[PET-MAD-S 1.6 (machine-learned potential)] In2CH2 (space group P-3m1, #164): volume = 17.5 Å³/atom
[DFT (PBEsol)] SnMg2SiN4 (space group I-42m, #121), at 4 gigapascals: volume = 11.8 Å³/atom
[DFT (PBEsol)] Sr3PbS4 (space group Pmmm): volume = 26.4 Å³/atom
[DFT (LDA)] Cr2Ta3 (space group I4/mmm, #139): volume = 14.7 Å³/atom
[PET-MAD-S 1.6 (machine-learned potential)] Ge2Si (space group P-3m1, #164): volume = 21.9 Å³/atom
[MS0] IrKS2 (space group R3m, #160), +1.5% [0001] uniaxial strain: volume = 20.3 Å³/atom
[hybrid DFT (HSE06)] InLaSe2 (space group Pmn21, #31): volume = 26.9 Å³/atom
[sX-LDA] ZnSr2SeO6 (space group Fm-3m, #225): volume = 10.9 Å³/atom
[DFT (LDA)] Ti2HfC (space group Cmmm, #65): volume = 14.7 Å³/atom
[MACE-MPA-0 (machine-learned potential)] WTa2SiC4 (space group P3m1, #156): volume = 12.8 Å³/atom
[LAK] NaLiSeO4 (space group F-43m): volume = 18.2 Å³/atom
[vdW-DF-cx] HfLaNO2 (space group I212121, #24): volume = 13.8 Å³/atom
[r2SCAN+SOC] MgAg2Al2 (space group C2/m), +3.6% biaxial strain in the (001) plane: volume = 17.9 Å³/atom
[hybrid DFT (HSE06)] AlMo5 (space group Cmmm): volume = 15.3 Å³/atom
[SG4] Nb3Rh (space group Pm-3n): volume = 16.6 Å³/atom [experiment: volume 16.73 Å³/atom (diffraction)]
[rVV10] Nb2PdS4Se2 (space group C2/m, #12), +0.5% [010] uniaxial strain: volume = 21.0 Å³/atom
[PET-MAD-S 1.6 (machine-learned potential)] BaO2 (barium dioxide) (space group Pa-3, #205): volume = 19.1 Å³/atom [experiment: BaO2 (I4/mmm): volume 16.52 Å³/atom (diffraction)]
[DFT (PBEsol)] SiS2 (silicon(IV) sulfide) (space group I4/mcm, #140): volume = 17.0 Å³/atom [experiment: SiS2 (I-42d): volume 21.34 Å³/atom (diffraction)]
[MACE-MPA-0+D3(BJ) (machine-learned potential)] K3BO3 (space group P63/m, #176): volume = 23.4 Å³/atom
[SCAN+rVV10] ZnAs2 (zinc diarsenide) (space group Pna21, #33): volume = 22.9 Å³/atom [experiment: ZnAs2 (P21/c): volume 23.29 Å³/atom (diffraction)]
[DFT (r2SCAN)] Pb4SnTe5 (space group R-3m): volume = 34.4 Å³/atom
[MS1] IrSb (space group P63/mmc, #194): volume = 19.2 Å³/atom
[HSE12] Ag2BaS2 (space group P-3m1, #164): volume = 24.2 Å³/atom [experiment: volume 23.97 Å³/atom (diffraction)]
[SG4] Ca2CdAl7 (space group P4mm): volume = 20.9 Å³/atom
[DFT (r2SCAN)] MgZr3N (space group Pmmm), -2.4% biaxial strain in the (100) plane: volume = 18.4 Å³/atom
[AM05] AlGa2In2P5 (space group R3m, #160): volume = 22.3 Å³/atom
[PET-OMat-S (machine-learned potential)] Pt2SiGe2 (space group Cm, #8): volume = 19.0 Å³/atom
[SevenNet-0 (machine-learned potential)] inverse perovskite rubidium auride oxide: volume = 35.2 Å³/atom [experiment: volume 33.29 Å³/atom (diffraction)]
[PET-OMat-S+D3(BJ) (machine-learned potential)] ThNa2Br3Cl3 (space group P31m, #157): volume = 30.4 Å³/atom
[optPBE-vdW] KMg2GaO4 (space group I-42m): volume = 13.6 Å³/atom
[r2SCAN+D3(BJ)-ATM] CsClF6 (space group R-3, #148), biaxial ε∥ = -1.6%, (0001) plane: volume = 16.4 Å³/atom
[PET-MAD-S 1.6 (machine-learned potential)] SrBaNCl (space group R3m, #160): volume = 25.5 Å³/atom